[DFT-r2SCAN] α-elemental tin (remark: doubtful): D(E) averaged from about 0.2 eV below to about 0.2 eV above EF = 0.030 states/eV per atom
[DFT-PBE] thallium(I) hexafluorosilicate in Fm3̄m, #225: mh* (harmonic average over directions) = 1.220 m_0
[DFT-PBEsol] Ta₃Mo in P4/mmm, #123: V/N = 17 Å³ per atom
[DFT-PBEsol] dolomite-type MgB₂SnO₆: V/N = 10 Å³ per atom; vs measured: volume = 9.55 Å³/atom (diffraction)
[PET-OMAD-S (machine-learned potential)] RuNi in R3̄m, #166: V/N = 12 Å³ per atom
[DFT-PBE] GaAl₂As₃ in Imm2, #44: V/N = 24 Å³ per atom
[DFT (LDA)] CsNaS in P4/nmm, #129, 1.5 GPa: V/N = 26 Å³ per atom; vs measured: CsNaS (P4/nmm) at ambient pressure: volume = 30.43 Å³/atom (diffraction)
[DFT-PBEsol] HfTaC₂ in P4/nmm, #129, 2/2 superlattice: V/N = 12 Å³ per atom
[DFT-PBEsol] Ti2HfCN2 in I4/mmm (remark: without LO-TO splitting): maximum zone-center phonon frequency (no LO-TO splitting) = 653 cm-1
[DFT-PBE] Na3As-type trilithium phosphide: V/N = 15 Å³ per atom; vs measured: volume = 14.63 Å³/atom (167 K, diffraction)
[DFT-PBEsol] AlB2-type tantalum diboride, (112̄0) plane strained biaxially by -2%: wavenumber of the lowest-lying optical phonon at the Brillouin zone centre (negative if imaginary) = 407.6 cm-1, λe-ph = 0.802, conduction-electron mean free path at 300 K = 7.638 nm
[DFT-PBEsol] lithium carbodiimide in I4/mmm, #139, 3 GPa: calculated band-gap energy = 3.7 eV
[DFT-PBEsol] C in Fd-3m, at 16 GPa (remark: without LO-TO splitting): maximum zone-center phonon frequency (no LO-TO splitting) = 1353 cm-1; vs measured: C (diamond, Fd-3m) at ambient pressure: highest zone-centre phonon = 1332 cm⁻¹ (single crystal, Raman)
[PET-MAD-S 1.6 (machine-learned potential)] B3 beryllium sulphide: V/N = 14 Å³ per atom
[DFT-PBEsol] WSiC₂ in P3m1, #156 (remark: without LO-TO splitting): maximum zone-center phonon frequency (no LO-TO splitting) = 780 cm-1
[DFT-PBEsol] ZB gallium(III) arsenide, (001) plane strained biaxially by -3%: K0 = 81 GPa; vs measured: unstrained GaAs (F-43m): bulk modulus = 76.9 GPa
[DFT-r2SCAN] α-GeTe in R3m, +1.2% biaxial strain in the (0001) plane: lattice parameter a = 4.237 angstrom, unit-cell edge length c = 10.88 angstrom, density ρ = 5.897 g/cc, mean distance to the closest neighbouring atom = 2.833 angstrom, smallest first-neighbour distance of tellurium = 2.833 angstrom, largest Te–ligand distance in the first coordination shell = 3.288 angstrom; vs measured: unstrained GeTe (R3m): density = 6.14 g/cm³; unstrained GeTe (rhombohedral, R3m): a = 4.156, c = 10.663 Å (hexagonal axes)
[LAK] KNaCl₂ in P4/mmm, #123 (remark: doubtful: it includes the strain energy of another functional's geometry): ΔE_mix vs. Fm3̄m NaCl and Fm3̄m KCl = 60.16 meV per atom
[PET-OMat-S (machine-learned potential)] zinc silicon nitride in R3̄m, #166, (112̄0) plane strained biaxially by +1%: V/N = 9 Å³ per atom
[optB88-vdW] Na₂Zn in I4/mcm, #140: K0 = 22 GPa
[WC] Li₃Ga₂ in R3̄m, #166: D(E) averaged from about 0.2 eV below to about 0.2 eV above EF = 0.185 states/eV per atom
[SevenNet-0 (machine-learned potential)] TiPt2 in Cmmm: V/N = 16 Å³ per atom
[RPBE+D3] CsSnP in P4/nmm: enthalpy of formation = -0.1 eV/atom
[DFT-PBEsol] Ba₂TeSe in P4/mmm, #123: polycrystalline shear wave velocity = 1.966 km/s, elastic Debye temperature θD = 192.5 K
[PET-OMAD-S (machine-learned potential)] ScNi2In in Fm-3m (remark: without LO-TO splitting): maximum zone-center phonon frequency (no LO-TO splitting) = 246 cm-1
[DFT (LDA)] VWCO in R3m, #160: D(E) averaged from about 0.2 eV below to about 0.2 eV above EF = 0.536 states/eV per atom, mean magnitude of the group velocity on the Fermi surface = 4.169 10⁵ m/s
[WC] zinc-blende SiGe, (001) plane strained biaxially by -1.5% (remark: doubtful: the gap is so narrow that the bands may be inverted): electron effective mass = 0.27 m_0
[DFT-r2SCAN] fcc copper, (001) plane strained biaxially by -2.4%: ρ(300 K) = 2 μΩ cm; vs measured: unstrained Cu (Fm-3m): resistivity = 1.673 μΩ cm (bulk)
[DFT-PBEsol] wurtzite zinc(II) sulfide: V/N = 19 Å³ per atom; vs measured: volume = 19.81 Å³/atom (diffraction)
[DFT-PBEsol] HfZrCSi in P4/mmm, #123: elastic modulus C13 = 59.26 GPa, elastic modulus C33 = 356.4 GPa, elastic modulus C44 = 66.34 GPa, Poisson's ratio from the Hill-averaged bulk and shear moduli = 0.253, vL (polycrystal) = 5.920 km/s, polycrystalline shear wave velocity = 3.405 km/s
[optB88-vdW] CsCl-type CaTl: V/N = 29 Å³ per atom; vs measured: volume = 28.47 Å³/atom (diffraction)
[DFT-PBE] PbSnSe₂ in R3̄m, #166: enthalpy of formation = -0.5 eV/atom